With HSE, we obtain for K4Y3US8 (R-3m) a calculated band gap of 1.1 eV.

With GW (G0W0@r2SCAN), we obtain for TiSnO₄ (I4̄m2) a calculated band gap of 4.2 eV.

Calculations on CsSn₂(AsO₄)₃ (R3̄c) with HSE yield a calculated band gap of 4.2 eV.

With HSE, we obtain for AgCd₂GaSe₄ (Cm) a calculated band gap of 0.7 eV. As measured, AgCd2GaSe4 (phase not stated) has a band gap of 1.7 eV (293 K, approximate value).

With HSE, we obtain for Na₄Ni₃MnO₈ (C2/m) a calculated band gap of 1.7 eV.

Calculations on K₃TaTe₂S₂ (Fmm2) with HSE yield a calculated band gap of 2.4 eV.

Calculations on CoRh₂Ir (I4̄m2) with HSE yield a calculated band gap of 0.0 eV.

With HSE, we obtain for KC₂O₄N₅·2H₂O (P1) a calculated band gap of 3.8 eV.

Calculations on AuSn₅P₄ (I4/mmm) with r²SCAN yield a calculated band gap of 0.0 eV.

With HSE, we obtain for ScFe2Si2 (Pbcm) a calculated band gap of 0.1 eV.

Calculations on C10H9N3O4 (P-1) with HSE yield a calculated band gap of 3.3 eV.

Calculations on stannite Cu₂FeSnS₄ with HSE yield a calculated band gap of 1.5 eV. In the lab, it shows a band gap of 1.32 eV (tetragonal stannite, powder, UV-Vis-NIR absorption).